We ran OFR2 on FeGe2 in #140 and found that its computed electronic band gap is 0.00 eV. Experimentally, FeGe2 (I4/mcm) has a band gap of 0 eV (metallic, no gap).

When KRb2Cu3AsP in #160 is calculated with HISS, the bulk modulus B is 24 GPa.

We ran rVV10 on ZrSnPtTe6 in #8 (remark: without LO-TO splitting) and found that its highest optical phonon frequency at Γ is 208 cm^-1.

When RhNbO4 in #109 is calculated with DD-RSH-CAM+SOC, the computed smallest direct gap is 3.197 eV.

When Zr2Nb2VN5 in #156 (lattice fixed to that of Ta2Nb2VN5) is calculated with PBEsol, the D(E) averaged from about 0.2 eV below to about 0.2 eV above E_F is 0.326 states/eV per atom.

We ran optB88-vdW on MoRuRhPt in Pmmm and found that its D(E) averaged from about 0.2 eV below to about 0.2 eV above E_F is 1.017 states/eV per atom and its mean Fermi velocity ⟨v_F⟩ is 3.850 10⁵ m/s.

When HfMoB2 in #38 (lattice fixed to that of TaMoB2) is calculated with r2SCAN, the average nearest-neighbor distance is 2.094 Å and the average distance from the Hf site to its 7 nearest neighbors is 2.412 Å.

When HfV2 in #139 is calculated with LDA, the computed electronic band gap is 0.00 eV. In the lab, HfV2 (C15 Laves (MgCu2 type), Fd-3m) shows a band gap of 0 eV (a metal, no gap).

We ran GFN1-xTB (tight binding) on ordered Ga0.5Al0.5As0.75Sb0.25 in #35 (+2% [010] uniaxial strain) and found that its strain energy per atom is 1.962 meV per atom and its axial stress under uniaxial loading (tensile positive) is 1.310 GPa.

We ran PET-OMat-S (machine-learned potential) on NaGaAs in #12 (-2% isotropic strain within the (001) plane) and found that its volume per atom is 23.6 A^3/atom.

When ZrNbFe2 in #123 is calculated with PBEsol, the volume per atom is 14.6 A^3/atom.

We ran PBEsol on Mg7CdO8 in R-3m and found that its heat of formation is -2.58 eV per atom.

When AlInS3 in #9 is calculated with AM05, the highest Γ-point phonon frequency of the simulation cell is 501.4 cm^-1 and the mixing enthalpy with respect to I41md In2S3 and I41md Al2S3 is -4.193 meV per atom.

When PdSe2 in #14 is calculated with optB88-vdW, the lowest zone-centre optic mode frequency (negative when imaginary) is 58.82 cm^-1.

When ordered Ca2Pd2Zn0.5Hg0.5 in #12 is calculated with PBEsol, the D(E) averaged from about 0.2 eV below to about 0.2 eV above E_F is 0.424 states/eV per atom, the G_H is 28.16 GPa, the Hill-averaged Young's modulus is 74.59 GPa, the Poisson's ratio from the Hill-averaged bulk and shear moduli is 0.324, the polycrystalline longitudinal sound velocity is 4.040 km s⁻¹ and the transverse elastic wave velocity in the polycrystal is 2.060 km s⁻¹.

When InGa4P3As2 in R3m (+0.5% uniaxial strain along [11-20]) is calculated with HSE06, the lowest zone-centre optic mode frequency (negative when imaginary) is 46.00 cm^-1.